Crystal, Space group, System, Method, Remark, Result, expt.
CsKNb2O6, R3m, -, ωB97X, -, average volume per atom 14.5 Å3/atom, -
MgNi₂In, #194, -, r2SCAN, -, formation enthalpy -0.15 eV per atom, -
MgVPd₂, #123, -, r2SCAN, -, cell parameter a 2.820 Å; c lattice constant 7.414 Å; theoretical density 8.112 g/cm³; nearest-neighbor distance averaged over all atoms 2.701 Å, -
CaAu2P, Cm, -, HISS, -, softest optical mode frequency at q = 0 (negative if unstable) 53.37 cm⁻¹, -
LuHgOS, Cmme, -, r2SCAN, -, DOS near E_F (about ±0.2 eV) 0.630 states/eV per atom, -
SrCu2S2, P-3m1, -, HSE06, -, computed energy gap 2.17 eV, -
Rh₇Al, #225, -, r²SCAN+rVV10, -, DOS near E_F (about ±0.2 eV) 0.930 states/eV per atom, -
Ti₂NbSn, #40, on the lattice of Ti2VSn, AM05, "doubtful: the average over energy may be far from the value at the Fermi level itself, and can even change the other way", DOS near E_F (about ±0.2 eV) 1.454 states/eV per atom, -
Ga₂Sc₂BN₅, #44, on the lattice of Ga2Al2BN5, PBEsol, without LO-TO splitting, highest phonon wavenumber at q = 0 (without LO–TO splitting) 943 cm⁻¹, -
ordered Sc₀.₂Ga₀.₈N, #119, -, PBEsol, -, average volume per atom 11.9 Å3/atom, -
CuHg2AlS4, I-42m, -, r2SCAN, -, hole conductivity effective mass (directional harmonic mean) 3.481 mₑ, -
BaRuCoAs₂, #119, -, HSE12+SOC, -, DOS near E_F (about ±0.2 eV) 0.272 states/eV per atom, -
VTaNbC₃, #164, -, r²SCAN+rVV10, -, average volume per atom 10.4 Å3/atom, -
TaRu₃Al₂, #65, -, HSE06, without LO-TO splitting, highest phonon wavenumber at q = 0 (without LO–TO splitting) 358 cm⁻¹, -
MnGa₂S₄, #82, -3% biaxial strain in the (001) plane, r²SCAN+SOC, -, computed energy gap 2.03 eV, "unstrained MnGa2S4 (I-4): band gap 3.47 eV (single crystal, in the basal plane, spectroscopic ellipsometry)"
TaWZr₂C₄, #10, -, HISS+SOC, -, average volume per atom 11.5 Å3/atom, -
BaMg3Se4, P63/mmc, -, r2SCAN, -, formation enthalpy -1.60 eV per atom, -
VBrCl, #156, -, HSE06+D3(BJ), not the ground state, average volume per atom 22.7 Å3/atom, -
GeIn₂S₂Te₂, #160, -, PBEsol, -, DOS near E_F (about ±0.2 eV) 0.305 states/eV per atom, -
NbSnS₂Se₂, #187, -, BEEF-vdW, -, softest optical mode frequency at q = 0 (negative if unstable) -30.16 cm⁻¹, -
Nb₂VIr, #40, -, r2SCAN, -, DOS near E_F (about ±0.4 eV) 0.766 states/eV per atom; maximum phonon frequency at Γ (simulation cell) 321.2 cm⁻¹; enthalpy of mixing ΔH_mix from the Pm3̄n end members Nb₃Ir and V₃Ir 50.33 meV/atom, -
Cu₄Zn₂SiGeSe₅S₃, #1, -, PET-OMat-S (machine-learned potential), -, average volume per atom 20.8 Å3/atom, -
RbCoSe2, I-4m2, -, PBEsol+DMFT, -, largest long-lived d-shell local moment in the paramagnetic state 0.496 μB; largest instantaneous d-shell magnetic moment 1.589 μB; quasiparticle mass renormalization 1.456, -
CsRb₂AsF₆, #146, -, SevenNet-0 (machine-learned potential), -, bulk modulus 25 GPa, -
RhCu₃Ag, #8, -, r2SCAN, -, mean separation ⟨d⟩ between copper and its 12 closest neighbors 2.647 Å; mean separation ⟨d⟩ between silver and its 12 closest neighbors 2.666 Å, -
MgCdZn₅O₇, #160, -, MACE-MPA-0 (machine-learned potential), without LO-TO splitting, highest phonon wavenumber at q = 0 (without LO–TO splitting) 578 cm⁻¹, -
MgHgIn2F10, P-1, -, r2SCAN, -, θ_D from elastic constants 238.7 K, -
YAlO₃, #11, -, PBEsol, doubtful, hole conductivity effective mass (directional harmonic mean) 1.952 mₑ, -
ZrSe₂, #166, -, optB86b-vdW, -, softest optical mode frequency at q = 0 (negative if unstable) 102.1 cm⁻¹, -
Zn2STe, R3m, +3.6% shear strain between [0001] and [1-100], HSE06, -, softest optical mode frequency at q = 0 (negative if unstable) 36.69 cm⁻¹, -
Zr₄Cu₃In, #123, -, BEEF-vdW, -, formation enthalpy -0.11 eV per atom, -
TaAu, #129, -, HSE06, -, DOS near E_F (about ±0.2 eV) 0.582 states/eV per atom; ⟨v_F⟩ 5.537 10⁵ m/s, -